[PBEsol] CsBeP (cesium beryllium phosphide) [P6_3/mmc]: calculated energy gap = 0.28 eV
[rev-vdW-DF2] In4Al2As3Sb3 [P3m1]: calculated energy gap = 0.00 eV
[BLYP] NiAl3 [Cmcm]: calculated energy gap = 0.00 eV [measured: NiAl3 (Pnma): band gap 0 eV (metallic, no gap)]
[r2SCAN+D3(BJ)] Ni2PtSe6 (nickel platinum selenide) [R-3]: calculated energy gap = 0.00 eV
[HSE06] intermetallic Nb3Bi [Pm-3n]: calculated energy gap = 0.00 eV [measured: band gap 0 eV (A15, a metal, no gap)]
[PBEsol+SOC] Pt5SiAs [P4/mmm]: calculated energy gap = 0.00 eV
[LDA] BaAlGa2Si (barium aluminum gallium silicide) [I4mm]: calculated energy gap = 0.00 eV
[HSE06] CsMgBeBr5 (cesium magnesium beryllium bromide) [P1], constrained to the CsMgBeCl5 lattice: calculated energy gap = 5.66 eV
[HSE06] Mg3CdO4 (magnesium cadmium oxide) [Pmm2]: calculated energy gap = 2.54 eV
[HISS] ZnGe (zinc germanide) [Cm]: calculated energy gap = 0.00 eV
[r2SCAN0] CuAlSe2 [Pm], at 0.5 GPa: calculated energy gap = 2.89 eV [measured: CuAlSe2 (I-42d) at ambient pressure: band gap 2.61 eV (diffuse reflectance)]
[rSCAN] CdZnGeSe4 [I-4], +2.4% uniaxial strain along [100]: calculated energy gap = 1.25 eV
[HSEsol] 3R-tantalum diselenide, [1-100]–[11-20] shear strain: +1.5%: calculated energy gap = 0.00 eV [measured: unstrained TaSe2 (R3m): band gap 0 eV (a metal, no gap)]
[HSE12s] ZrHf2B6 [P6/mmm]: calculated energy gap = 0.00 eV
[SCAN+rVV10] Hf2ZnN (hafnium zinc nitride) [P6_3/mmc], under 1.5 GPa: calculated energy gap = 0.00 eV
[PBEsol+SOC] SrCa2Te3 [P-3m1]: calculated energy gap = 1.23 eV
[PBEsol] FeGa2Si (iron gallium silicide) [P6_3/mmc]: calculated energy gap = 0.00 eV
[HSE06+D3(BJ)] AlZn3GaSe6 [R3m], on the lattice of ScZn3GaSe6: calculated energy gap = 0.32 eV
[HSE06] Al2PSb [Pmc2_1], under 2 GPa: calculated energy gap = 1.45 eV
[HSE06] Na2MgZnB2N4 [C222]: calculated energy gap = 2.86 eV
[OFR2] AlB2-type scandium diboride [P6/mmm], +1.5% uniaxial strain parallel to [0001]: calculated energy gap = 0.00 eV [measured: unstrained ScB2 (P6/mmm): band gap 0 eV (a metal, no gap)]
[HISS] Ba2ZrSnO6 (barium zirconium tin oxide) [Fm-3m], under 1.5 GPa: calculated energy gap = 7.00 eV [measured: BaZr0.5Sn0.5O3 (alloy, Pm-3m) at ambient pressure: band gap 4.2 eV (UV-vis diffuse reflectance at room temperature)]
[LDA] MgZr2N (magnesium zirconium nitride) [C2/m]: calculated energy gap = 0.00 eV
[HISS] Bi4PbSnZnBe [I-4]: calculated energy gap = 0.00 eV